First-principles data

When a sheet of GaSe is calculated with PBE, the electron affinity is 4.01 eV.
In the lab, BN (cubic, F-43m) shows an electron affinity of -0.3 eV. We ran LDA on an isolated sheet of boron nitride (BN) (space group P-6m2, No. 187) (1L) and found that its electron affinity is 1.53 eV.
We ran HSE06 on In2AsSb (11-20) (space group P3m1, No. 156) (9.0 Å thick) and found that its electron affinity is 3.85 eV.
Experiment gives TiO2 (phase not stated) an electron affinity of 4.1 eV. We ran r2SCAN on brookite titanium dioxide (010) (13.8 Å thick) and found that its electron affinity is 5.42 eV.
When Cd2MgTe3 (010) (space group Imm2, No. 44) (6.9 Å thick) is calculated with PBEsol, the electron affinity is 3.76 eV.
When aragonite-type lead carbonate (010) (5.2 Å thick) is calculated with WC, the electron affinity is 2.71 eV.
We ran HSE06 on CuPt-ordered GaInSb2 (11-20) (space group R3m, No. 160) (4.5 Å thick) and found that its electron affinity is 3.57 eV.
When GeS (Pnma) is measured, the electron affinity is 4.11 eV (photoemission ionisation energy minus band gap). We ran HSE06 on a sheet of orthorhombic GeS (space group Pnma) (4 layers) and found that its electron affinity is 3.33 eV.
We ran rev-vdW-DF2 on GeMg2Se3 (11-20) (space group P-3m1, No. 164) (3.9 Å thick) and found that its electron affinity is 3.76 eV.
When an isolated sheet of Mo3WS8 (space group Cm, No. 8) (2-layer-thick film) is calculated with HSE06 (remark: doubtful), the electron affinity is 3.89 eV.
We ran PBEsol on SnTiO4 (100) (space group Pmn2_1, No. 31) (7.7 Å thick) and found that its electron affinity is 4.69 eV.
We ran LDA on Ga3SbAs2 (11-20) (space group P3m1, No. 156) (10.4 Å thick) and found that its electron affinity is 4.38 eV.